Benchmark for BaYFe2O5 (P4/mmm)

Volume. Experiment gives 12.94 Å³/atom (diffraction). Calculations give 11.96 Å³/atom with GGA-PBEsol, 12.87 Å³/atom with GGA-PBE, 13.49 Å³/atom with SevenNet-0 (machine-learned potential) and 12.82 Å³/atom with r²SCAN+U.

Lattice constant c. Measurements give 7.565 Å (diffraction) and 7.568 Å (diffraction). Calculations give 7.265 Å with GGA-PBEsol.

Lattice constant a. Experiment gives 3.925 Å (diffraction) and 3.923 Å (diffraction). Calculations give 3.849 Å with GGA-PBEsol.